At the DFT (PBEsol) level, tetragonal CoRh (P4/mmm) (at 3 GPa) shows a calculated bandgap energy of 0.00 eV.
At the r2SCAN0 level, ScInGa2O6 (R3) shows a calculated bandgap energy of 5.32 eV.
At the HSEsol level, CuGaCr2Se6 (R3) (+0.5% uniaxial strain along [0001]) shows a calculated bandgap energy of 0.00 eV.
According to r2SCAN+rVV10, defect chalcopyrite CdAl2Te4 (+3% biaxial strain in the (001) plane) has a calculated bandgap energy of 2.12 eV.
As measured, BiNbO4 (phase not stated) at ambient pressure has a band gap of 2.6 eV. At the HSE03 level, BiNbO4 (Cmmm) (at 12 GPa) shows a calculated bandgap energy of 1.86 eV.
At the DFT-LDA level, orthorhombic TiMo6 (Fmmm) shows a calculated bandgap energy of 0.00 eV.
According to r2SCAN meta-GGA, orthorhombic TaNi3Cu3Ga (Pmmm) (-2.4% uniaxial strain along [100]) has a calculated bandgap energy of 0.00 eV.
At the LDA (VWN) level, hexagonal Co6AgNi (P-6m2) shows a calculated bandgap energy of 0.00 eV.
Measurements on CuAl0.5Ga0.5O2 (alloy, R-3m) find a band gap of 2.84 eV (optical absorption). According to HSE06 hybrid DFT, monoclinic Cu2GaAlO4 (P2/m) has a calculated bandgap energy of 2.79 eV.
When unstrained LiTaO3 (R3c) is measured, the band gap is 4.7 eV. At the TASK level, LiTaO3 (R-3c) (+3% biaxial strain in the (0001) plane) shows a calculated bandgap energy of 4.16 eV.
In the lab, Se (P3121) at ambient pressure shows a band gap of 1.79 eV. At the DFT-LDA level, Se (Pmc21) (at 4.5 GPa) (remark: doubtful) shows a calculated bandgap energy of 0.00 eV.
At the PBE+D3(BJ) level, CoNbS4 (P-6m2) shows a calculated bandgap energy of 0.00 eV.
Experiment gives Al0.25Ga0.75N (alloy, amorphous) an optical gap of 4.1 eV (film, from transmission cutoff near 300 nm, UV-visible transmission). According to DFT (PBEsol), trigonal Ga3AlN4 (P3m1) (+1.2% biaxial strain in the (10-10) plane) has a calculated bandgap energy of 2.10 eV.
Experimentally, CdSnO3 (Pnma) has a band gap of 3.0 eV (powder). At the DFT (PBE) level, CdSnO3 (Pnma) shows a calculated bandgap energy of 0.91 eV.
According to DFT (PBE), trigonal Na3ClI2 (P-3m1) (-1.5% biaxial strain in the (0001) plane) has a calculated bandgap energy of 3.23 eV.
When In0.75Ga0.25P (P63mc) is measured, the band gap is 1.6 eV (nanostructure, 10 K, photoluminescence assigned to band-to-band emission). At the B3LYP level, cubic In3GaP4 (P-43m) shows a calculated bandgap energy of 1.77 eV.
At the DFT (PBEsol) level, monoclinic Hf2Ti3NbN6 (C2/m) (-1% biaxial strain in the (001) plane) shows a calculated bandgap energy of 0.00 eV.
At the DFT (PBE) level, rhombohedral Ga2Al3P3As2 (R3m) (+1.5% uniaxial strain along [0001]) shows a calculated bandgap energy of 1.14 eV.
According to GW (G0W0 from PBE), trigonal TiMoSTe3 (P3m1) (remark: doubtful: the step to a band edge, which was taken from another method's bands, may not hold here) has a calculated bandgap energy of 0.17 eV.
According to GLLB-SC, tetragonal SnSi4Ge5 (I-4) has a calculated bandgap energy of 0.95 eV.
Experimentally, SiO2 (phase not stated) has a band gap of 9.0 eV (indirect). At the HSE06 hybrid DFT level, α-cristobalite SiO2 (P43212) shows a calculated bandgap energy of 7.57 eV.
In experiments on Ga0.2In0.8P (alloy, F-43m), the band gap is 1.54 eV (single crystal, 300 K, direct, absorption). According to DFT (PBE), orthorhombic In4GaP5 (Imm2) has a calculated bandgap energy of 0.47 eV.
At the DFT (PBE) level, tetragonal KLaZr2O6 (P4/mmm) shows a calculated bandgap energy of 3.06 eV.
When LaAlO3 (perovskite) at ambient pressure is measured, the band gap is 5.6 eV (d-state bandgap). According to HSE06@PBE, cubic LAO (Pm-3m) (at 2 GPa) has a calculated bandgap energy of 5.19 eV.
In experiments on unstrained ZnGeN2 (Pna21), the band gap is 3.2 eV. At the HSE06@PBE level, orthorhombic zinc germanium nitride (+4.5% biaxial strain in the (001) plane) shows a calculated bandgap energy of 2.59 eV.
As measured, CsCdCl3 (P63/mmc) has an optical gap of 4.75 eV (optical absorption). According to HSE06@PBE, cubic caesium cadmium chloride (Pm-3m) has a calculated bandgap energy of 3.13 eV.
According to GFN1-xTB (tight binding), SnSi5C6 (P3m1) (-0.75% biaxial strain in the (10-10) plane) has a calculated bandgap energy of 1.83 eV.
According to MS2, rhombohedral SnGeSTe (R3m) (-3.6% biaxial strain in the (0001) plane) has a calculated bandgap energy of 0.00 eV.
According to rSCAN, monoclinic HfZrBr4Cl4 (P2) (+3% uniaxial strain along [100], other dimensions held) has a calculated bandgap energy of 3.19 eV.
According to HSE03, InAuSb2 (P-4m2) has a calculated bandgap energy of 0.00 eV.
Experimentally, HfO2 (monoclinic, P21/c) has a band gap of 5.7 eV. At the GW (G0W0 from PBE) level, HfO2 (P42/nmc) shows a calculated bandgap energy of 6.35 eV.
According to HSE06 hybrid DFT, a nanosheet of GeSSe (+0.8% biaxial strain in its plane) has a calculated bandgap energy of 0.84 eV.